First-principles data

orthorhombic Mn2PtAl3 in Pmmm, orthorhombic, parallel magnetic moments | HISS | calculated energy band gap: 0.00 eV
trigonal Ti2SnPtS8 in P3m1, trigonal | MN15 | calculated energy band gap: 2.47 eV
trigonal Ti6In2N in P-3m1, trigonal, at p = 4.5 GPa | SOGGA | calculated energy band gap: 0.00 eV
monoclinic Ti2Ta2Cr2C3 in C2/m, monoclinic | r²SCAN-L | calculated energy band gap: 0.00 eV
CsCl-type CsBr in Pm-3m, -2.4% biaxial strain in the (110) plane | EV93 | calculated energy band gap: 5.32 eV; vs measured: unstrained CsBr (Pm-3m): band gap 7.3 eV
IrTl2SbO8 in Cmmm | SCAN+rVV10 | calculated energy band gap: 0.00 eV
RbLi2BrCl2 in Immm | r²SCAN+rVV10 | calculated energy band gap: 5.62 eV
rhombohedral KScIn2Br6 in R3, rhombohedral | DFT-LDA | calculated energy band gap: 2.24 eV
Ga7N2P5 in I-4m2 | hybrid DFT (HSE06) | calculated energy band gap: 1.24 eV
triclinic CuWO4 in P-1, triclinic, +3% [001] uniaxial strain, lateral dimensions fixed | vdW-DF-C09 | calculated energy band gap: 0.00 eV; vs measured: CuWO4 (P-1): optical gap 2.3 eV (from a fit that assumes an indirect gap, at room temperature, by optical absorption, on a single crystal)
orthorhombic YBO2Se in Cmc2_1, orthorhombic, +2.4% [010] uniaxial strain, lateral dimensions fixed | SCAN | calculated energy band gap: 2.87 eV; vs measured: unstrained YBO2Se (Cmc21): band gap 3.45 eV (optical)
hexagonal WSSe in P-6m2, hexagonal, -0.5% biaxial strain parallel to (0001) | GW (G0W0 from PBE) | calculated energy band gap: 1.29 eV; vs measured: WSSe (P3m1): optical gap 1.84 eV (film, 1 layer, photoluminescence band centre)
orthorhombic HfRhPb in Pnma, orthorhombic, -0.75% [100] uniaxial strain | hybrid DFT (HSE06) | calculated energy band gap: 0.00 eV
Sr2CoGe in R3m, -2% uniaxial strain along [0001] | SG4 | calculated energy band gap: 0.00 eV
rhombohedral In6WO12 in R-3, rhombohedral, at the lattice parameters of Tl6WO12 | GW (G0W0 from HSE06) | calculated energy band gap: 2.63 eV
C6H9N3S2 in P21, at 1.5 GPa | DD-RSH-CAM | calculated energy band gap: 3.93 eV